crystal  symmetry  case  functional  result  experiment
NiFe2O4  R3m  -  DFT-r2SCAN  volume 10 Å³ per atom  -
vanadium(III) oxyfluoride  P2₁3  -  DFT-PBE  density 4.70 g/cm³; energy above competing phases 104 meV/atom; cohesive energy 5.66 eV/atom; states at Fermi level 0.24 per eV per atom  VOF (rutile, P42/mnm): density = 4.41 g/cm³ (X-ray density, X-ray cell)
ZnBe3ReN5  Cc  -  r2SCAN+rVV10  magnetic moment 0.0 μB per atom  -
Ra₂BiTaO₆  Cm  -  DFT-HSE06  magnetic moment 0.0 μB per atom  -
Li₅Fe₃Si₂O₁₀  P1̄  -  r2SCAN+U  formation energy -2.3 eV per atom  -
zircon-type LuPO4  I41/amd  -  DFT-r2SCAN  density 6.48 g/cm³; energy above competing phases -180 meV/atom; cohesive energy 6.41 eV/atom  density = 6.53 g/cm³
TaOCl₃  P4₂/mnm  -  r2SCAN+rVV10  binding energy of chains 178 meV/Å; binding energy of chains without the dispersion term 37 meV/Å  -
Ag₂NiO₂  P3̄m1  -  DFT-PBEsol  theoretical band gap 0.0 eV  Ag2NiO2 (C2/m): band gap = 0 eV (a metal, no gap)
alpha-cupric iodate  -  -  DFT-HSE06  theoretical least direct gap 3.63 eV  -
(C₃N₃Cl₃)(CCl₄)  P3  -  r2SCAN+D4  density 1.42 g/cm³; energy above competing phases 100 meV/atom  -
CrPdPt  P4/mmm  -  DFT-PBE  volume 15 Å³ per atom  -
SrCa₂H₄Te  P3m1  -  DFT-r2SCAN  magnetic moment 0.0 μB per atom  -
LiFeCrOsO6  R3  transition: Curie  r2SCAN linear response  Curie-Weiss temperature by linear response -526 K  -
LiCo₂O₄  C2/c  element: Li  r2SCAN+U  theoretical band gap with all the Li removed 1.38 eV  -
ReGeAs  P21/m  -  DFT-r2SCAN  formation energy 0.0 eV per atom  -
Cs₂CoMnF₆  I4/mmm  transition: Curie  r2SCAN+rVV10 fit to orders, mean field  mean-field Curie temperature by the fit to orders 231 K  -